First-principles data

At the HSE level, a (11-20) slab of lead metaantimonate (P-31m) (8.1 Å thick) shows a calculated band gap of 3.49 eV. In the lab, PbSb2O6 (P-31m) shows an optical gap of 3.54 eV (taking the edge as indirect, at an unstated temperature, by diffuse reflectance, on a powder).

According to r²SCAN, a (110) film of CoNiSi2 (about 9 Å thick ({110} on the underlying tetragonal axes), with Au for the outermost Co) has a calculated band gap of 0.00 eV.

At the HSE06@PBE level, ordered InAl0.5Ga0.5O3 (Cm) shows a calculated band gap of 3.51 eV.

According to HSE, LaY3Al4O12 (Im-3m) has a calculated band gap of 4.53 eV.

According to GGA-PBE, a (010) slab of In3AlGa2P3As3 (Cm) (18.3 Å thick) has a calculated band gap of 0.83 eV.

According to HSE06@PBE, ordered In0.5Ga0.5S0.25Se0.75 (Cm) has a calculated band gap of 1.35 eV.

At the GGA-PBE level, copper indium sulfide (P63/mmc) shows a calculated band gap of 0.78 eV. As measured, CuInS2 (I-42d) has a band gap of 1.53 eV (bulk).

At the HSE level, ordered Mg0.5Cd0.5Te0.75Se0.25 (C2) shows a calculated band gap of 2.29 eV.